Computed values

| crystal | symmetry | case | theory | result | experiment |
|---|---|---|---|---|---|
| Cd8S6TeSe | Pm, #6 | on the lattice of Hg8S6TeSe | MACE-MPA-0 (machine-learned potential) | minimum optical phonon frequency ω_min at the Γ point (imaginary modes negative) 37.49 cm-1 | - |
| CaF2 | Fm-3m, #225 | -2.25% uniaxial strain along [111] | PBEsol | minimum optical phonon frequency ω_min at the Γ point (imaginary modes negative) 249.3 cm-1; average lattice thermal conductivity at 300 K 9.746 W/(m·K); lattice thermal conductivity perpendicular to the c axis at 300 K 9.292 W/(m·K); κph ∥ c at 300 K 10.65 W/(m·K); κl,avg (300 K, no isotope scattering) 9.796 W/(m·K) | unstrained CaF2 (Fm-3m): thermal conductivity 9.7 W/(m K) (295 K, two-strip method), thermal conductivity 10.1 W/(m K) (300 K); unstrained CaF2 (fluorite, Fm-3m): thermal conductivity 9.71 W/(m K) |
| P2Se | P2_1/m, #11 | -0.75% biaxial strain in the (001) plane | r2SCAN+D3(BJ) | minimum optical phonon frequency ω_min at the Γ point (imaginary modes negative) 82.79 cm-1 | - |
| Ta2Ni | P4/nmm, #129 | - | EAM (force field) | minimum optical phonon frequency ω_min at the Γ point (imaginary modes negative) 66.18 cm-1 | - |
| Li3AgTe | P6_3/m, #176 | - | r²SCAN | minimum optical phonon frequency ω_min at the Γ point (imaginary modes negative) -61.33 cm-1 | - |
| Ag2CdGeSe2S2 | P1, #1 | - | r²SCAN | minimum optical phonon frequency ω_min at the Γ point (imaginary modes negative) 22.51 cm-1 | - |
| Zr2CuPdAl2 | C2/m | - | r²SCAN | minimum optical phonon frequency ω_min at the Γ point (imaginary modes negative) 107.2 cm-1 | - |
| In4GaN3As2 | R3m | - | PET-MAD-S 1.6 (machine-learned potential) | minimum optical phonon frequency ω_min at the Γ point (imaginary modes negative) 31.44 cm-1 | - |
| Cu3RhAl4 | Cmmm, #65 | - | PBEsol | minimum optical phonon frequency ω_min at the Γ point (imaginary modes negative) 68.92 cm-1; electron-phonon coupling constant λ 0.289; mean free path of electrons at 300 K 16.39 nm | - |
| Ni2SiO4 | Fd-3m | - | rigid-ion Morse (force field) | minimum optical phonon frequency ω_min at the Γ point (imaginary modes negative) 161.3 cm-1 | - |
| VNi5 | F-43m | - | r²SCAN | minimum optical phonon frequency ω_min at the Γ point (imaginary modes negative) 55.24 cm-1 | - |
| C38-type MnGeAl | - | - | PBEsol | minimum optical phonon frequency ω_min at the Γ point (imaginary modes negative) -60.08 cm-1 | - |
| MgCd2HgSe4 | I-42m, #121 | -1.2% biaxial strain in the (001) plane | HSE06 | minimum optical phonon frequency ω_min at the Γ point (imaginary modes negative) 37.21 cm-1 | - |
| ScLaZnIn | F-43m, #216 | - | MACE-MPA-0 (machine-learned potential) | minimum optical phonon frequency ω_min at the Γ point (imaginary modes negative) 86.02 cm-1 | - |
| SrRhAl4Si2 | P4/mmm, #123 | - | PET-OMAD-S (machine-learned potential) | minimum optical phonon frequency ω_min at the Γ point (imaginary modes negative) 96.91 cm-1 | - |
| LaNi2As2 | I4/mmm | +1.5% biaxial strain in the (001) plane | PBEsol | minimum optical phonon frequency ω_min at the Γ point (imaginary modes negative) -42.58 cm-1 | - |